DFT results

At the DFT-LDA level, SnCdSSe in P-6m2, No. 187 (at 4 GPa) shows a volume of 23 Å³/atom.
According to PET-OMat-S (machine-learned potential), cadmium oxide in F-43m, No. 216 ((001) biaxial strain, ε = +1.5%) has a volume of 17 Å³/atom. In experiments on unstrained CdO (Fm-3m), the volume is 12.94 Å³/atom (diffraction).
According to PBE+U, Na2NiF5 in C2/m, No. 12 has a volume of 13 Å³/atom.
At the DFT (PBEsol) level, Hf2NbVO8 in Cmm2, No. 35 shows a volume of 12 Å³/atom.
According to DFT-LDA, tetragonal TlInTe2 in I4/mcm has a volume of 30 Å³/atom. In the lab, it shows a volume of 32.38 Å³/atom (diffraction).
At the MACE-MPA-0+D3(BJ) (machine-learned potential) level, Ba2LaTaO6 in R-3, No. 148 shows a volume of 16 Å³/atom.
According to SevenNet-0+D3(BJ) (machine-learned potential), SnSiO4 in Cmmm (-1.5% biaxial strain in the (001) plane) has a volume of 10 Å³/atom.
According to revPBE+D3, low cristobalite (silica) (at 12 GPa) has a volume of 10 Å³/atom. When SiO2 (P41212) at ambient pressure is measured, the volume is 14.36 Å³/atom (301 K, diffraction).
According to PET-OMAD-S (machine-learned potential), ordered In0.75Ga0.25As in R3m, No. 160 (+2.4% uniaxial strain parallel to [0001]) has a volume of 27 Å³/atom.
According to PET-OMAD-S (machine-learned potential), Mg3Hg4S2Se5 in R3m, No. 160 has a volume of 27 Å³/atom.
According to MACE-MPA-0 (machine-learned potential), Ba2PbSn3O9 in P4/mmm, No. 123 (+1% uniaxial strain parallel to [100]) has a volume of 15 Å³/atom.
According to DFT (PBE), InGa3AlSb5 in R3m, No. 160 ((0001) biaxial strain, ε = +1%) has a volume of 32 Å³/atom.
At the DFT (PBEsol) level, Ag2NiSn in Pmn2_1, No. 31 ((010) biaxial strain, ε = -2.4%) shows a volume of 16 Å³/atom.
According to DFT (PBEsol), HfCd2 in Fd-3m has a volume of 20 Å³/atom.
At the DFT (r2SCAN) level, bct silicon in I4/mmm, No. 139 shows a volume of 21 Å³/atom. As measured, Si (Fd-3m) has a volume of 20.02 Å³/atom (298 K, diffraction).
According to DFT-LDA, CoAgAl2 in P4/mmm (spins alternating (100) planes) has a volume of 13 Å³/atom.